Computed values

formula & space group & system & functional & remark & result & observed \\
\hline
ZrF4 & Fddd & on the lattice of PtF4 & rev-vdW-DF2 & - & computed smallest valence-to-conduction band gap at the same k-point 5.613 eV & - \\
CSi5 & Imm2, orthorhombic & - & PBEsol & - & electronic DOS in a window of about ±0.4 eV centered on the Fermi energy 0.098 states/eV per atom & - \\
Au3Cu5 & Cmmm, orthorhombic & +2.4% isotropic strain within the (001) plane & HISS+SOC & - & computed E_gap 0.00 eV & - \\
PtRu & Pmmn, orthorhombic & - & PBEsol & - & electron-phonon resistivity at 300 K 9.6 μΩ cm & - \\
TiRu7 & Fm-3m & - & PBEsol & - & ΔEf -0.06 eV atom⁻¹ & - \\
In2GaBSb4 & Pmm2 & - & r2SCAN & - & unit-cell parameter a 4.290 angstrom; b-axis lattice constant 8.604 angstrom; cell length c 6.255 angstrom; density 5.734 g/cc; average nearest-neighbor distance 2.535 angstrom; mean nearest-neighbour distance of Sb 2.439 angstrom & - \\
ZrMoN & Pmn21 & - & PET-OMAD-S (machine-learned potential) & - & VRH shear modulus G 119.9 GPa; aggregate Young's modulus Y (VRH) 303.2 GPa; νH 0.265; speed of sound (longitudinal, polycrystalline) 6.729 km/s; speed of sound (shear waves, polycrystal) 3.805 km/s; elastic-constant Debye temperature TD 529.8 K & - \\
orthorhombic tridymite (silica) & C222_1, orthorhombic & - & vdW-DF3-opt2 & - & cell volume per atom 14.5 Å3/atom & volume = 15.08 Å³/atom (diffraction) \\
RbSi (rubidium silicide) & P3m1, trigonal & - & rSCAN & - & electronic DOS in a window of about ±0.2 eV centered on the Fermi energy 0.329 states/eV per atom; Fermi velocity averaged over the Fermi surface 3.791 10⁵ m/s & - \\
BaCdIn3 & I4mm & - & PBEsol & - & cell volume per atom 28.4 Å3/atom & - \\
BiCuO4 & Cmmm & +1% biaxial strain in the (001) plane, other dimensions held & PET-OMat-S (machine-learned potential) & - & energy difference ΔE with respect to the unstrained lattice 2.103 meV atom⁻¹; mean in-plane stress σ∥ (positive = tensile) 2.678 GPa & - \\
GeK3Se3 & C2/m, monoclinic & -2.4% isotropic strain within the (010) plane & PET-MAD-S 1.6+D3(BJ) (machine-learned potential) & - & cell volume per atom 29.8 Å3/atom & - \\
As2BrCClSr2 & Cm, monoclinic & -1% uniaxial strain parallel to [010] & HSE06 & - & lowest zone-center optical phonon frequency (negative if imaginary) 36.06 cm^-1 & - \\
LiTe2Y & R-3m, rhombohedral & - & HSE06 & - & computed E_gap 1.45 eV & - \\
Mn3FeAl4 & P4/mmm & -1.5% biaxial strain in the (110) plane & PBEsol & - & lattice strain perpendicular to the (110) planes 1.119 % & - \\
O6Sn2Zr & P-31m, trigonal & - & PBEsol & - & elastic modulus C33 224.1 GPa; elastic modulus C44 126.9 GPa; νH 0.289; speed of sound (longitudinal, polycrystalline) 7.054 km/s; speed of sound (shear waves, polycrystal) 3.845 km/s; elastic-constant Debye temperature TD 554.5 K & - \\
Ca2Rh & I4/mmm, tetragonal & - & r2SCAN & - & cell volume per atom 27.0 Å3/atom & - \\
Al3BrHg3I2S3 & P31m, trigonal & - & SOGGA & - & ΔEf -0.61 eV atom⁻¹ & - \\
Ca3S2Te & P-3m1, trigonal & -2.25% isotropic strain within the (0001) plane & PBEsol & - & energy difference ΔE with respect to the unstrained lattice 8.125 meV atom⁻¹; mean in-plane stress σ∥ (positive = tensile) -2.368 GPa & - \\
CuGaSe2 (copper gallium diselenide) & P3m1, trigonal & - & optB88-vdW & - & ΔEf -0.40 eV atom⁻¹ & CuGaSe2 (I-42d): formation enthalpy = -316.6 kJ/mol, or -0.8203 eV/atom \\
GaIr2Sc & Fm-3m, cubic & - & PBEsol & - & density 14.02 g/cc; average nearest-neighbor distance 2.677 angstrom; unit-cell parameter a 6.183 angstrom; mean bond length between the Sc site and its 8 nearest neighbours 2.677 angstrom & - \\
Ge2IrNi2Pd & P4mm, tetragonal & - & r2SCAN & - & cell volume per atom 13.2 Å3/atom & - \\
AlCoSb & F-43m, cubic & - & PBEsol & - & cell volume per atom 16.5 Å3/atom & - \\
Al4As3N & Amm2, orthorhombic & +0.5% isotropic strain within the (001) plane & optB86b-vdW & doubtful: the average over energy may be far from the value at the Fermi level itself, and can even change the other way & electronic DOS in a window of about ±0.2 eV centered on the Fermi energy 0.111 states/eV per atom & - \\
Al3As5B2 & R3m, rhombohedral & - & LDA & - & cell volume per atom 18.8 Å3/atom & - \\
AuCa2Pd & P4/mmm, tetragonal & - & optPBE-vdW & - & electronic DOS in a window of about ±0.2 eV centered on the Fermi energy 0.452 states/eV per atom; Fermi velocity averaged over the Fermi surface 6.607 10⁵ m/s & - \\
zinc-blende gallium nitride & F-43m, cubic & -0.8% isotropic strain within the (001) plane & rMS-RPBEl & - & energy difference ΔE with respect to the unstrained lattice 0.663 meV atom⁻¹; mean in-plane stress σ∥ (positive = tensile) -1.164 GPa & - \\
InPd3 & Pm-3m, cubic & uniaxially strained by +1.6% along [110], zero transverse strain & HSEsol & - & electronic DOS in a window of about ±0.2 eV centered on the Fermi energy 0.511 states/eV per atom; Fermi velocity averaged over the Fermi surface 5.085 10⁵ m/s; energy difference ΔE with respect to the unstrained lattice 2.961 meV atom⁻¹; σ_uniaxial (tensile > 0) 3.661 GPa & - \\
Rh3Ir & Pm-3m & +1.5% uniaxial strain along [001] & PET-OMat-S (machine-learned potential) & - & cell volume per atom 14.2 Å3/atom & - \\
HfS3TeZr & P3m1, trigonal & - & rVV10 & - & unit-cell parameter a 3.756 angstrom; cell length c 12.21 angstrom; density 5.492 g/cc; average nearest-neighbor distance 2.636 angstrom & - \\
YInS2 & R-3m & - & SOGGA & doubtful & electron effective mass m* 0.67 mₑ & - \\
YNi2Al & P63/mmc & - & r2SCAN & - & basal-plane resistivity due to electron-phonon scattering at room temperature 11.88 μΩ cm; c-axis ρe-ph at room temperature 22.31 μΩ cm; total EPC strength λ 0.320; conduction-electron mean free path at room temperature 7.958 nm & - \\